DFT results

SnPbSi2Ge4 [I-4] (-1% biaxial strain in the (001) plane) was studied in GFN1-xTB (tight binding), where its volume equals 26 Å³ per atom. Within r2SCAN, CuAu-type In$_{0.5}$Ga$_{0.5}$P is found to have a volume of 23 Å³ per atom. Within PBEsol, MnP-type PdGe (+1% biaxial strain in the (010) plane) is found to have a volume of 16 Å³ per atom. In the lab, unstrained PdGe (Pnma) shows a volume of 15.75 Å³/atom (diffraction). Within PET-OMAD-S (machine-learned potential), Sn$_{2}$GeSe$_{3}$ [P$\bar{3}$m1] is found to have a volume of 25 Å³ per atom. Within rigid-ion Morse (force field), MgTiO$_{3}$ [I4/mcm] is found to have a volume of 11 Å³ per atom. Measurements on MgTiO3 (R-3) find a volume of 10.26 Å³/atom (diffraction). Within PBE, hexagonal Ni$_{2}$In (at 2.5 GPa) is found to have a volume of 14 Å³ per atom. Experiment gives Ni2In (P63/mmc) at ambient pressure a volume of 12.97 Å³/atom (diffraction). Within PBEsol+D3(BJ), gamma-CuBr [F$\bar{4}$3m] is found to have a volume of 21 Å³ per atom. Experiment gives CuBr (F-43m) a volume of 23.03 Å³/atom (diffraction). InGaAsSb [I-4m2] was studied in r2SCAN, where its volume equals 29 Å³ per atom. wurtzite ZnTe [P6$_{3}$mc] was studied in SCAN, where its volume equals 28 Å³ per atom. When it is measured, the volume is 27.59 Å³/atom (diffraction). Within PET-OMat-S (machine-learned potential), MgLu$_{2}$S$_{4}$ [Fd$\bar{3}$m] (+2.4% biaxial strain in the (001) plane) is found to have a volume of 24 Å³ per atom. In the lab, unstrained MgLu2S4 (Fd-3m) shows a volume of 23.44 Å³/atom (diffraction). Within PBEsol, CsCl-type TiCo is found to have a volume of 13 Å³ per atom. W$_{2}$SnMoSe$_{4}$Te$_{4}$ [Cm] was studied in rev-vdW-DF2, where its volume equals 25 Å³ per atom.